First-principles data

MACE-MPA-0 (machine-learned potential) run on ordered Zr₀.₅Ti₀.₅Si (Pmm2) (remark: without LO-TO splitting) finished: highest Γ-point phonon frequency = 342 cm⁻¹
hybrid DFT (HSE06) run on Pb₂SnTiO₆ (R3m), -1% (0001) biaxial strain finished: calculated min. direct gap = 4.166 eV
RPBE run on Hg₃AsSe₄I, 2D sheet, ε_biax = +2% in plane (remark: doubtful) finished: E_vac − E_CBM = 3.81 eV
HSE06@PBE run on stishovite (SiO2) (P42/mnm), at 2.5 GPa finished: calculated min. direct gap = 7.660 eV; vs measured: SiO2 (P42/mnm) at ambient pressure: optical gap = 8.75 eV (single crystal, 290 K, optical absorption threshold)
DFT (PBE) run on CoNiTe2 (P-3m1), -2% uniaxial strain along [0001] finished: density of states N(E) averaged over approximately E_F ± 0.2 eV = 0.765 states/eV per atom, mean carrier speed at the Fermi energy = 3.437 10⁵ m/s, E_strained − E_unstrained = 2.778 meV atom⁻¹, uniaxial stress (+ tensile, − compressive) = -2.569 GPa
DFT (PBE) run on SrHfSb6 (Cm), at 6 GPa finished: volume = 25.8 Å3/atom
DFT (PBEsol) run on Ni4CuSn5 (P4/m) finished: E_form = 0.02 eV/atom
MACE-MPA-0 (machine-learned potential) run on YBaCuFeO₅ (P4mm), +1.5% uniaxial deformation along [001] (remark: doubtful: it relaxed to a cell whose proportions differ from the given one's by over 8%) finished: volume = 13.9 Å3/atom
DFT (PBE) run on ZrGe2SiO8 (Immm) finished: density ρ = 5.306 g/cc, mean NN distance = 1.871 angstrom, a-axis length = 5.937 angstrom, unit cell dimension b = 6.314 angstrom, lattice parameter c = 6.555 angstrom, average distance from the Zr site to its 6 nearest neighbors = 2.060 angstrom
DFT (LDA) run on Mo₃C₂Si (P6₃/mmc) finished: density of states N(E) averaged over approximately E_F ± 0.4 eV = 0.659 states/eV per atom
DFT (LDA) run on Sn₂HfGeSi₂N₈ (Pm) finished: a-axis length = 8.156 angstrom, unit cell dimension b = 3.150 angstrom, lattice parameter c = 8.216 angstrom, density ρ = 5.845 g/cc, mean NN distance = 1.828 angstrom, lattice parameter β (conventional cell) = 117.9 °
rev-vdW-DF2 run on CsTeSeO6 (Imma) (remark: doubtful: it includes the strain energy of another functional's geometry) finished: E_form = -1.11 eV/atom
PET-OMat-S (machine-learned potential) run on YMgBiSb (P4/nmm) finished: single-crystal elastic constant C44 = 21.88 GPa
Stillinger-Weber (force field) run on 10H-zinc sulphide, +1.5% uniaxial deformation along [0001] finished: volume = 19.8 Å3/atom; vs measured: unstrained ZnS (10-layer polytype, P63mc): volume = 19.76 Å³/atom (diffraction)
GFN1-xTB (tight binding) run on indium phosphide (InP), +1.5% (001) biaxial strain finished: volume = 27.0 Å3/atom; vs measured: unstrained InP (F-43m): volume = 25.03 Å³/atom (diffraction)
rSCAN run on Ni₃PdSi₄ (Pm) finished: density of states N(E) averaged over approximately E_F ± 0.2 eV = 0.283 states/eV per atom
DFT (r2SCAN) run on Ti3MoN2 (Imm2) finished: volume = 12.5 Å3/atom
r2SCAN+D3(BJ) run on Ga₂AlN₃ (P6₃mc) (remark: doubtful: it includes the strain energy of another functional's geometry) finished: energy relative to the P3m1 ordering with 17% unlike pairs = 0.579 meV atom⁻¹
PBEsol+U run on perovskite potassium iron(II) fluoride (remark: not the ground state) finished: volume = 14.0 Å3/atom; vs measured: volume = 13.98 Å³/atom (diffraction)
hybrid DFT (HSE06) run on NiAs-type manganese telluride finished: max. atomic spin moment m_s = 4.444 μ_B; vs measured: ordered moment = 5 μB (NiAs type, for Mn)
DFT (PBEsol) run on hexagonal iron germanide, FM state finished: a-axis length = 4.913 angstrom, lattice parameter c = 3.989 angstrom, density ρ = 7.673 g/cc, mean NN distance = 2.449 angstrom; vs measured: FeGe (hexagonal B35 (CoSn-type) kagome, undistorted 1x1x1, P6/mmm): a = 4.995, c = 4.053 Å (single crystal, 300 K, single-crystal X-ray diffraction)
PET-OMat-S (machine-learned potential) run on selenium (Se) (Pmma), +0.75% (010) biaxial strain (remark: doubtful: it relaxed to a cell whose proportions differ from the given one's by over 8%) finished: E_strained − E_unstrained = 0.486 meV atom⁻¹, ⟨σ_∥⟩ (tension positive) = 0.326 GPa
DFT (PBE) run on Pb₂HfNbS₆ (Pmm2) (remark: doubtful) finished: density of states N(E) averaged over approximately E_F ± 0.2 eV = 0.259 states/eV per atom
HSE06@PBE run on LiS2O2Cl (Imm2) finished: calculated bandgap energy = 3.27 eV
DFT (PBEsol) run on ordered Sn₀.₅Si₀.₅O₂ (Cmmm) finished: volume = 9.9 Å3/atom
PBE0@PBE run on WMo₃S₆Se₂ (Pm), +0.5% uniaxial deformation along [010] finished: calculated bandgap energy = 2.00 eV
DFT (LDA) run on Ag₂SiTeO₆ (R3) finished: E_form = -1.50 eV/atom
SevenNet-0+D3(BJ) (machine-learned potential) run on cubic sodium tantalate (Pm3̄m), -1.5% uniaxial deformation along [001] finished: E_strained − E_unstrained = 3.785 meV atom⁻¹, uniaxial stress (+ tensile, − compressive) = -6.636 GPa
DFT (PBE) run on Ag₃CuI₄ (P4̄3m), (110) in-plane biaxial strain of +2.4%, no out-of-plane cell relaxation finished: effective mass of electrons = 0.17 m_0
HSE06@PBE run on ordered Sn₀.₅Ge₀.₅S₂, 2D sheet finished: calculated bandgap energy = 1.75 eV
DFT (PBEsol) run on TiSiC₂ (P6₃mc), -1% (0001) biaxial strain finished: effective mass of electrons = 0.34 m_0
MS2 run on chalcopyrite magnesium silicon nitride (I4̄2d) (remark: doubtful: it includes the strain energy of another functional's geometry) finished: ΔE (vs. Pna21 phase) = 28.43 meV atom⁻¹